BaCo2F6 (P-31m), (11-20) surface, 5.3 Å film / HISS / largest spin moment on one atom: 2.668 μB
Fe2P2O7(010) surface (#12), film thickness 4.0 Å / r2SCAN+rVV10 / largest spin moment on one atom: 3.455 μB
antifluorite Mg2Ge (#225), Ni on the Mg site, site fraction 1/32 / HSE06 / largest spin moment on one atom: 0.997 μB
Ga8TeSe4S3 (#156), neutral Ga-on-Se antisite (site 2 of 4), 48-atom supercell / r2SCAN+D3(BJ) / largest spin moment on one atom: 0.123 μB
CrSeBr (#156), sheet, 2L / rMS-RPBEl / largest spin moment on one atom: 3.173 μB
spinel GeCu2O4 (#141) / PBEsol+SOC / largest spin moment on one atom: 0.544 μB / largest orbital moment on one atom, in size: 0.033 μB [measured: ordered moment = 0.89 μB (for Cu, 2 K, neutron powder diffraction)]
fcc VH2, neutral O interstitial, 24-atom supercell / HSE06 (remark: doubtful: the result may have an error that comes from the set-up or the analysis) / largest spin moment on one atom: 1.256 μB
CsCrTe2 (C2/m) / r2SCAN+rVV10 / largest spin moment on one atom: 3.408 μB
nickel indium tantalum oxide (Ni2InTaO6) (#146) / PBEsol / largest spin moment on one atom: 1.410 μB
manganese zinc titanium oxide (MnZnTi2O6) (#146) / LDA / largest spin moment on one atom: 4.590 μB
calcium copper platinum oxide (CaCuPtO4) (#74) / r2SCAN / largest spin moment on one atom: 0.615 μB
Ca2CoTeO6 (#14) / PBEsol / largest spin moment on one atom: 2.495 μB [measured: ordered moment = 2.37 μB (for Co, at 2.2 K, by neutron diffraction, on a powder)]
Fe3Pt4Ni2 (C2/m), (100) surface, 3.9 Å film / r2SCAN+rVV10 (remark: doubtful: the result may have an error that comes from the set-up or the analysis) / largest spin moment on one atom: 3.374 μB
two-layer pseudowollastonite (CaSiO3), Nb on the Si site (site 1 of 2), site fraction 1/6 / r2SCAN (remark: doubtful: two programs disagree under PBEsol) / largest spin moment on one atom: 0.443 μB
GdAlO3 perovskite, Cd on the Al site, 12.5% Cd doping / PBEsol / largest spin moment on one atom: 6.866 μB
barium cobalt oxide (Ba5Co5O14) (#164) / PBEsol / largest spin moment on one atom: 2.578 μB